First-principles data

Formula & Symmetry & System & Functional & Result & lab value \\
\hline
In4P3As & Cm & - & GGA-PBEsol & unit-cell edge length a 13.91 angstrom; b 4.197 angstrom; lattice parameter c 7.262 angstrom; theoretical density 4.989 g/cm^3; average distance from each atom to its closest neighbor 2.555 angstrom; β (conventional cell) 100.1 deg & - \\
ceria (CeO2) & Fm-3m & +3% axial strain in the [111] direction & PET-OMat-S (machine-learned potential) & ΔE vs. the undeformed cell 4.724 meV atom⁻¹; σ (uniaxial, tension positive) 3.630 GPa & - \\
TiZrN2 & P4/mmm & - & WC & density of states N(E) averaged over approximately EF ± 0.2 eV 0.431 states/eV per atom; mean carrier speed at the Fermi energy 7.068 10⁵ m/s & - \\
tellurium-I & - & +0.5% axial strain in the [1-100] direction & r2SCAN+D4 & V/N 35 Å³/atom & unstrained Te (P3121): volume = 33.94 Å³/atom (diffraction) \\
strontium stannate & P4/mbm & - & SCAN & hole effective mass mh* harmonically averaged over directions 0.991 m_e & - \\
AuCuSn2 & P-3m1 & -1.5% biaxial strain in the (10-10) plane & GGA-PBEsol & lattice parameter c 5.155 angstrom; theoretical density 10.30 g/cm^3; average distance from each atom to its closest neighbor 2.646 angstrom; minimum first-shell distance around Sn 2.714 angstrom; first-shell Sn bond distance (max.) 2.819 angstrom; lattice strain perpendicular to the (10-10) planes 1.960 % & unstrained AuCuSn2 (P-3m1): a = 4.26, c = 5.269 Å (single crystal, X-ray diffraction) \\
Sn2Ni3Ag2 & C2/m & (001) plane strained biaxially by -1.2% & GGA-PBEsol & unit-cell edge length a 11.58 angstrom; b 3.943 angstrom; lattice parameter c 5.384 angstrom; theoretical density 9.048 g/cm^3; average distance from each atom to its closest neighbor 2.539 angstrom; minimum first-shell distance around Ni 2.511 angstrom & - \\
ZnSnN2 & R3m & - & optB88-vdW & V/N 14 Å³/atom & - \\